compound; space group; system; lab value; theory; remark; result
In3PAs2; No. 164; -; -; GFN1-xTB (tight binding); -; "stiffness matrix element C44 91.74 GPa; Poisson's ratio (Voigt–Reuss–Hill average) 0.346; longitudinal sound velocity vl (polycrystalline) 4.277 km s⁻¹; transverse acoustic velocity vT in polycrystalline form 2.075 km s⁻¹; ΘD (elastic) 257.9 K"
LiF5; No. 141; -; -; PET-MAD-S 1.6 (machine-learned potential); -; V/N 11.8 Å^3/atom
EuAuZn2Ge; No. 107; -; -; PBEsol; -; lowest optical phonon frequency at Γ (imaginary shown as negative) 63.04 cm-1
La2Cu2AlInGa4; Pmm2; -; -; PBEsol; -; "density of states within about 0.2 eV of the Fermi energy 0.278 states/eV per atom; GH 49.79 GPa; modulus of elasticity (Hill average) 125.2 GPa; Poisson's ratio (Voigt–Reuss–Hill average) 0.258; longitudinal sound velocity vl (polycrystalline) 4.644 km s⁻¹; transverse acoustic velocity vT in polycrystalline form 2.654 km s⁻¹"
NpCo2; Fd-3m; -; ordered moment = 0.5 μB (powder, for Np, 5 K, polarized neutron diffraction at 60 kOe); PBEsol+SOC; doubtful: a missing or small moment may come from starting with too little spin, or none; "density of states within about 0.2 eV of the Fermi energy 2.385 states/eV per atom; maximum atom-resolved spin moment 0.006 μ_B"
CeIr3B; Pm-3m; -0.8% biaxial strain in the (001) plane; -; PBEsol; -; magnetic moment per atom 0.02 Bohr magnetons per atom
Li2RhGa; No. 216; -1.2% biaxial strain in the (001) plane; -; LDA; -; "density of states within about 0.2 eV of the Fermi energy 0.329 states/eV per atom; ⟨vF⟩ 7.678 10⁵ m/s"
C16H6S6; No. 15; at 2 GPa; -; rVV10; -; hole effective mass (harmonic mean over directions) 1.033 m0
Bi4As3Se; Pm; -; -; PBEsol; -; "density of states within about 0.2 eV of the Fermi energy 0.395 states/eV per atom; GH 15.06 GPa; modulus of elasticity (Hill average) 41.15 GPa; Poisson's ratio (Voigt–Reuss–Hill average) 0.366; longitudinal sound velocity vl (polycrystalline) 2.856 km s⁻¹; transverse acoustic velocity vT in polycrystalline form 1.312 km s⁻¹"
Pt10SnPb; No. 47; -; -; PET-MAD-S 1.6 (machine-learned potential); -; V/N 16.3 Å^3/atom
Sc2Cu2S5; No. 84; -; -; r2SCAN; -; density of states within about 0.4 eV of the Fermi energy 0.295 states/eV per atom
Hf3Al; No. 223; -; -; HSE06; -; bulk modulus K 107 GPa
Sr4PbO5; No. 79; -; -; PBEsol; -; average electron effective mass 0.73 m0
UIr; P21/c; +1.5% uniaxial strain along [010]; UIr (P21/c): b = 10.59 Å (on the paper's own axes); PBEsol; -; "unit-cell parameter a 5.563 angstrom; cell length b 10.40 angstrom; lattice parameter c 5.505 angstrom; crystal density 18.21 g/cc; mean nearest-neighbour (NN) spacing 2.736 angstrom; smallest first-neighbour distance of uranium 2.720 angstrom"
Mg2Y3Al; No. 164; -; -; mBEEF; -; V/N 25.9 Å^3/atom
Fe4Ti3Si; Im-3m; -; -; WC; -; density of states within about 0.2 eV of the Fermi energy 0.186 states/eV per atom
Pb3MgS4; P4/mmm; -; -; HSE06; -; V/N 24.8 Å^3/atom
Li14P2N6O3; No. 147; +2.4% biaxial strain in the (0001) plane; -; r2SCAN; -; "strain energy 5.316 meV/atom; ⟨σ∥⟩ (tension positive) 4.659 GPa"
CaSnSb2; I-42d; -; -; HSE06; -; calculated VBM–CBM gap 0.63 eV
PtZn8; No. 139; +1% biaxial strain in the (001) plane; -; MACE-MPA-0 (machine-learned potential); -; "strain energy 0.951 meV/atom; ⟨σ∥⟩ (tension positive) 1.019 GPa"
Sc4RuAg3; P4/mmm; -; -; PET-OMat-S (machine-learned potential); -; "stiffness matrix element C44 43.89 GPa; Poisson's ratio (Voigt–Reuss–Hill average) 0.324; longitudinal sound velocity vl (polycrystalline) 4.595 km s⁻¹; transverse acoustic velocity vT in polycrystalline form 2.347 km s⁻¹; ΘD (elastic) 291.7 K"
Ti2NbSiGe5; C2; at 4 GPa; -; r2SCAN; -; "unit-cell parameter a 4.857 angstrom; cell length b 8.391 angstrom; lattice parameter c 6.706 angstrom; crystal density 7.046 g/cc; mean nearest-neighbour (NN) spacing 2.621 angstrom; smallest first-neighbour distance of germanium 2.598 angstrom"
Cu2Te; No. 63; -; -; rVV10; -; "density of states within about 0.2 eV of the Fermi energy 0.460 states/eV per atom; GH 10.20 GPa; modulus of elasticity (Hill average) 27.37 GPa; energy relative to the C2/m phase 52.30 meV/atom; Poisson's ratio (Voigt–Reuss–Hill average) 0.342"
B1 CrC; -; -1% biaxial strain in the (001) plane; -; MACE-MPA-0 (machine-learned potential); -; "strain energy 3.102 meV/atom; ⟨σ∥⟩ (tension positive) -6.385 GPa"